First-principles data

## AgTe3 (space group Im-3m)
rev-vdW-DF2 results
ΔE_f: 0.0 eV atom⁻¹

## La4N2S3 (space group C2/m)
DFT (PBE) results
ΔE_f: -1.9 eV atom⁻¹

## ZrReP (space group Pnma)
r2SCAN meta-GGA results
ΔE_f: -0.9 eV atom⁻¹

## AgCrSnS4 (space group Imma)
r2SCAN meta-GGA results
ΔE_f: -0.7 eV atom⁻¹

## LaNiAl2 (space group Pnma)
r2SCAN meta-GGA results
ΔE_f: -0.5 eV atom⁻¹

## InAlF4 (space group P6222)
DFT (PBE) results
ΔE_f: -2.9 eV atom⁻¹

## Cs2S2O6 (space group P63mc)
r²SCAN+rVV10 results
ΔE_f: -1.8 eV atom⁻¹

## SrPdF6 (space group R-3)
r²SCAN+rVV10 results
ΔE_f: -2.6 eV atom⁻¹

## GdU4N5 (space group P21/m)
r2SCAN meta-GGA results
ΔE_f: -1.6 eV atom⁻¹

## CaH(NH2) (space group Pmmn)
r2SCAN meta-GGA results
ΔE_f: -0.6 eV atom⁻¹

## LuMgPd (space group P-62m)
r2SCAN meta-GGA results
ΔE_f: -0.7 eV atom⁻¹

## SmZn3 (space group Cmcm)
DFT (PBE) results
ΔE_f: -0.3 eV atom⁻¹

## uranyl metaborate (UB2O6) (space group C2/c)
r2SCAN meta-GGA results
ΔE_f: -2.9 eV atom⁻¹
lab value: formation enthalpy = -2543 kJ/mol (298.15 K, reaction calorimetry)

## S3I (space group C2/m)
r²SCAN+D4 results
ΔE_f: 0.1 eV atom⁻¹

## KAg2As (space group I41/amd)
r2SCAN meta-GGA results
ΔE_f: -0.1 eV atom⁻¹

## Cs2AgNiF6 (space group P4/mmm)
HSE06 hybrid DFT results
ΔE_f: -2.2 eV atom⁻¹

## Ta3Ni2Si3 (space group Cmcm), non-spin-polarized
DFT (PBE) results
ΔE_f: -0.7 eV atom⁻¹

## Ag2P2O7 (space group C2/m)
r2SCAN meta-GGA results
ΔE_f: -1.6 eV atom⁻¹

## CsCuSe (space group P63/mmc)
optB86b-vdW results
ΔE_f: -0.7 eV atom⁻¹

## rubidium lithium molybdate (RbLiMoO4) (space group Cm)
r2SCAN meta-GGA results
ΔE_f: -2.3 eV atom⁻¹

## beryllium molybdate (BeMoO4) (space group P3121)
r2SCAN meta-GGA results
ΔE_f: -2.4 eV atom⁻¹

## LaMo6Se6S2 (space group R-3)
DFT (PBE) results
ΔE_f: -0.8 eV atom⁻¹

## La2O3 (space group Pnma)
DFT (PBEsol) results
ΔE_f: -3.4 eV atom⁻¹
lab value: La2O3 (P-3m1): formation enthalpy = -1790 kJ/mol (298 K, thermochemical tables)

## LiCu3TiS4 (space group P-43m)
r2SCAN meta-GGA results
ΔE_f: -1.0 eV atom⁻¹